DFT results

r2SCAN+D3(BJ) predicts that C₄H₁₂Br₄FeAs (F4̄3m) has a volume of 15.2 Å³ per atom.

TASK predicts that ZrPtS4 (P2/m) has a mean electron effective mass of 0.49 electron masses.

BEEF-vdW gives Rh₂ZnPdBi₈ (Cmmm) a density of states within about 0.4 eV of the Fermi level of 0.433 states/eV per atom.

GAM gives Ag2Ge3 (P63/mmc) (remark: doubtful: it includes the strain energy of another functional's geometry) a formation energy of 0.46 eV per atom.

r2SCAN meta-GGA predicts that CoPtSi₂ (Pmc2₁) has a density of states within about 0.2 eV of the Fermi level of 0.195 states/eV per atom, a shear modulus (Hill average) of 110.1 GPa, a Young's modulus (Hill average) of 279.5 GPa, a Poisson's ratio (Hill average) of 0.269, a longitudinal speed of sound in a polycrystal of 5.976 km/s and a transverse speed of sound in a polycrystal of 3.357 km/s.

In the lab, GeO2 (rutile, P42/mnm) shows a band gap of 4.68 eV (10 K, optical absorption). r2SCANh predicts that alpha-PbO2-type GeO₂ has a calculated band gap of 3.54 eV.

As measured, ScSi2 (P6/mmm) has a volume of 14.97 Å³/atom (diffraction). DFT (PBEsol) gives ScSi2 (C2/m) a volume of 17.3 Å³ per atom.

HSE12s predicts that Ba₃SrFe₂Se₉ (P3m1) (remark: not the ground state) has a net magnetic moment of 0.01 μB per atom.

DFT (PBEsol) gives Pt₅Cu (P4/mmm) a formation energy of -0.04 eV per atom.

r2SCAN meta-GGA predicts that La₂NiGa₄Ge₂ (I4/mmm) has a density of 6.849 g/cm³, a mean distance to the nearest neighbour of 2.714 Å, a lattice constant a of 4.335 Å, a lattice constant c of 19.62 Å and a mean distance from the Ga site to its 11 nearest neighbours of 2.886 Å.

HSE06 hybrid DFT predicts that RbKCu₂C₄ (P4̄m2) (remark: doubtful: two programs disagree under PBEsol) has a lattice constant c of 8.167 Å.

DFT (PBEsol) gives CsKCu2C4 (P4/mmm) (on the lattice of KRbCu2C4) a median energy of the optical transitions of 4.136 eV.

HSE06+D3(BJ) gives CdAsI (P21/m) (+3% biaxial strain in the (001) plane, other dimensions held) a calculated band gap of 0.00 eV.

GW (G₀W₀@r2SCAN) predicts that Ge₃Si₃N₈ (R3) (uniaxial [0001] strain of -1.5%) has a calculated smallest direct gap of 5.263 eV.

optB88-vdW gives C₁₂H₃₂N₂S₉ (C2) (remark: doubtful) a mean electron effective mass of 6.29 electron masses.

MACE-MPA-0 (machine-learned potential) predicts that Zn₂Cd₂SeTe₃ (Amm2) (remark: without LO-TO splitting) has a highest zone-center phonon frequency of 169 cm⁻¹.

HSE06 hybrid DFT gives Cs₂AuSb (Cmcm) (remark: doubtful) a mean electron effective mass of 0.56 electron masses.

r2SCAN meta-GGA predicts that HfTiSi (P4/nmm) has a density of 7.953 g/cm³, a mean distance to the nearest neighbour of 2.628 Å, a lattice constant a of 3.843 Å, a lattice constant c of 7.193 Å and a mean distance from the Hf site to its 8 nearest neighbours of 2.762 Å.

DFT (PBEsol) gives TiCo₃CuAl (Amm2) a net magnetic moment of 0.23 μB per atom.

HSE06 hybrid DFT gives BaAgPSe4 (I-4) (on the lattice of BaAgPS4) a calculated band gap of 2.33 eV.

HSE06 hybrid DFT gives Nb₄W₂RuCu (R3̄m) a formation energy of -0.07 eV per atom.

r2SCAN meta-GGA gives Cu₂HgHfS₃Se (Cm) a density of 6.448 g/cm³, a mean distance to the nearest neighbour of 2.370 Å, a lattice constant a of 7.957 Å, a lattice constant b of 7.986 Å, a lattice constant c of 6.776 Å and a β of the conventional cell of 125.4 °.

optB88-vdW predicts that Cu4CdHgBr8 (Amm2) has a volume of 27.1 Å³ per atom.

PBEsol0 predicts that AgCuHgSnTe₄ (I4̄) (uniaxial [100] strain of +3%) (remark: doubtful: the run may have ended in a false, metastable or unconverged electronic or spin state) has a calculated band gap of 0.25 eV.